At the r2SCAN level, Al1 Ca1 In1 S4 in I-4, #82 shows a volume per atom of 23.8 Å^3/atom. According to PBE, In1 Se2 Ta1 in R-3m, #166 has a volume per atom of 24.9 Å^3/atom. At the HSE06+D3 level, Br1 I1 Pd1 in P2₁, #4 shows a volume per atom of 27.4 Å^3/atom. At the r2SCAN+rVV10 level, Ag1 Se2 Sm1 in P3m1, #156 shows a volume per atom of 26.9 Å^3/atom. At the r2SCAN+rVV10 level, Ag1 O1 S1 Y1 in P4/nmm, #129 shows a volume per atom of 16.9 Å^3/atom. At the r2SCAN+rVV10 level, As1 Cl6 Li1 in R-3, #148 shows a volume per atom of 21.9 Å^3/atom. According to r2SCAN, Hf1 P2 Rb2 in Ibam, #72 has a volume per atom of 34.2 Å^3/atom. At the r2SCAN level, Ba2 Hg1 in I4/mmm, #139 shows a volume per atom of 45.7 Å^3/atom. In the lab, Ba2 Hg1 (I4/mmm) shows a volume of 44.66 Å³/atom (diffraction). According to r2SCAN, Ga3 Li1 Sr1 in R-3m, #166 has a volume per atom of 21.6 Å^3/atom. At the HSE06 level, C1 Cs2 F6 in Fm-3m, #225 shows a volume per atom of 19.0 Å^3/atom. According to r2SCAN+rVV10, CsCl-type PbTe has a volume per atom of 31.1 Å^3/atom. Experimentally, PbTe (Fm-3m) has a volume of 33.73 Å³/atom (diffraction). According to r2SCAN, As1 Rh1 Zr4 in I422, #97 has a volume per atom of 19.7 Å^3/atom.